MACE-MPA-0 (machine-learned potential) predicts that SiGe3C4 (Pm-3m) has a VRH shear modulus G of 116.8 GPa and a VRH Young's modulus of 289.8 GPa. PBEsol predicts that CsRbZn2Br6 (P-6m2) has a VRH shear modulus G of 4.74 GPa, a VRH Young's modulus of 12.95 GPa, a max. Γ phonon freq. (computed cell) of 197.4 cm⁻¹, an alloy formation enthalpy from the P63/mmc parent compounds CsZnBr3 and RbZnBr3 of 0.747 meV/atom and a Poisson's ratio (Voigt–Reuss–Hill average) of 0.366. PBEsol gives zinc-blende GaP (F-43m) (remark: doubtful) a VRH shear modulus G of 53.13 GPa, a VRH Young's modulus of 130.7 GPa, a c11 of 130.1 GPa, a c12 of 55.70 GPa, a c44 of 67.46 GPa and a Poisson's ratio (Voigt–Reuss–Hill average) of 0.230. Experimentally, GaP (F-43m) has a shear modulus of 55.3 GPa (isotropic average of measured elastic constants), a Young's modulus of 140 GPa, a C11 of 141 GPa, a C12 of 62.5 GPa (cubic, single crystal), a C44 of 70.3 GPa (cubic) and a Poisson's ratio of 0.31 (single crystal). PET-OMat-S (machine-learned potential) gives Fe2CoPd (P4/mmm) a VRH shear modulus G of 58.58 GPa, a VRH Young's modulus of 157.6 GPa, a c11 of 229.0 GPa, a c12 of 110.6 GPa, a c13 of 158.5 GPa and a c33 of 232.0 GPa. MACE-MPA-0 (machine-learned potential) predicts that Ga2AlInO6 (R3) has a VRH shear modulus G of 84.93 GPa, a VRH Young's modulus of 220.7 GPa, a max. Γ phonon freq. (computed cell) of 650.1 cm⁻¹, an alloy formation enthalpy from the R32 parent compounds GaAlO3 and GaInO3 of 6.294 meV/atom, a Poisson's ratio (Voigt–Reuss–Hill average) of 0.300 and a speed of sound (longitudinal, polycrystalline) of 7.002 km s⁻¹. PET-OMat-S (machine-learned potential) gives PtNi4Al5 (P4/mmm) a VRH shear modulus G of 61.62 GPa, a VRH Young's modulus of 164.2 GPa, a c11 of 198.1 GPa, a c12 of 142.8 GPa, a c13 of 146.5 GPa and a c33 of 202.3 GPa. Experiment gives PtNi4Al5 (alloy, Pm-3m) a Young's modulus of 184 GPa (scanning acoustic microscopy and depth-sensing indentation). r2SCAN predicts that Hg4TeS3 (P-43m) has a VRH shear modulus G of 12.40 GPa, a VRH Young's modulus of 34.49 GPa, a max. Γ phonon freq. (computed cell) of 243.3 cm⁻¹, an alloy formation enthalpy from the F-43m parent compounds HgTe and HgS of 24.89 meV/atom, a Poisson's ratio (Voigt–Reuss–Hill average) of 0.391 and a speed of sound (longitudinal, polycrystalline) of 3.027 km s⁻¹. EAM (force field) predicts that PdNi4 (C2/m) has a VRH shear modulus G of 62.18 GPa, a VRH Young's modulus of 165.2 GPa, a Poisson's ratio (Voigt–Reuss–Hill average) of 0.328, a speed of sound (longitudinal, polycrystalline) of 5.032 km s⁻¹, a polycrystalline transverse sound velocity of 2.544 km s⁻¹ and a θD from the mean sound velocity of 373.0 K.